Calculated properties

[r²SCAN] Ge2Lu2O7 (Pnma): theoretical density = 7.08 g/cc, decomposition energy ΔEd (compound minus competing phases) = 61 meV atom⁻¹, crystal binding energy relative to isolated atoms = 6.07 eV per atom
[r2SCAN+rVV10] Al2As8Sn3Zn3 (I-43m): formation enthalpy = -0.29 eV per atom
[r²SCAN] P2Ru2Th (P3_221), (10-11) face (remark: may be polar): E_surf = 1.57 J m-2
[r²SCAN] Ca2In2NTl2 (P-3m1): formation enthalpy = -0.45 eV per atom
[r2SCAN+U+rVV10] F12MnTa2 (R-3) (remark: the magnetic order is undecided): magnetic moment = 0.33 Bohr magnetons per atom
[r2SCAN+rVV10] Ba4GeP4 (P-43n): K0 = 45 GPa
[HSE] Ca2O6PbZr (R3): calculated minimum direct band gap = 3.63 eV, calculated band gap including spin-orbit coupling = 3.60 eV
[r2SCAN+D4] CuTe (P3m1), (0001) face: E_surf = 0.24 J m-2
[r2SCAN+rVV10] CsNi8Cu12Te4 (P4/mmm): average surface energy γ_avg of the Wulff particle = 0.63 J m-2, largest {hkl} Wulff area fraction = 65 %, flatness of the minimum-surface-energy crystal shape = 3.61, elongation of the equilibrium crystal habit = 1, Wadell sphericity of the Wulff polyhedron = 0.70, E_f of a 5 nm nanoparticle = 0.017 eV per atom
[r²SCAN] Na2O10Ti5 (Cmcm) (remark: the magnetic order is undecided): magnetic moment = 0.00 Bohr magnetons per atom
[the RPA on formation and cohesion (on r2SCAN's orbitals)] Ni6TaTe2 (I4mm): formation energy from exact exchange plus RPA correlation (EXX+RPA) = -0.21 eV per atom, RPA cohesive energy = 4.43 eV per atom
[r²SCAN] Zn(OH)F (Pnma), (001) surface: E_vac − E_VBM = 6.35 eV
[r2SCAN+rVV10] ordered ZnTe0.75Se0.25 (P-43m): cell volume per atom = 26.7 Å3/atom
[r2SCAN+rVV10] In8MoSb16Sn3Zn4 (P-4m2): cell volume per atom = 32.5 Å3/atom
[r2SCAN+rVV10] BaLa2OSeSn (P4/nmm): magnetic moment = 0.00 Bohr magnetons per atom
[r²SCAN] Al10Ca4IrLa6Pd39 (Pmm2): formation enthalpy = -0.82 eV per atom
[r²SCAN] Si3W2 (I4/mmm): elastic shear modulus = 75 GPa, Young's modulus = 204 GPa
[HSE] C9O4Sc2Si9 (P3m1): calculated energy band gap = 1.54 eV
[r2SCAN+U] LTT La2NiO4: cell volume per atom = 13.7 Å3/atom [experiment: volume 13.51 Å³/atom (diffraction)]
[r2SCAN+rVV10] Hg2SiTe4 (I-4): formation enthalpy = -0.15 eV per atom
[r²SCAN] La3TaSe3S4 (P63), (10-10) surface: E_surf = 0.40 J m-2
[r²SCAN] CaSb2Zr (Fd-3m), (100) face: E_surf = 0.50 J m-2
[r²SCAN] Pt2Zn (P2/m): theoretical density = 17.28 g/cc, decomposition energy ΔEd (compound minus competing phases) = 30 meV atom⁻¹, crystal binding energy relative to isolated atoms = 4.70 eV per atom, Fermi-level density of states = 0.56 per eV per atom
[HSE] GeTa (P2_13): calculated energy band gap = 0.00 eV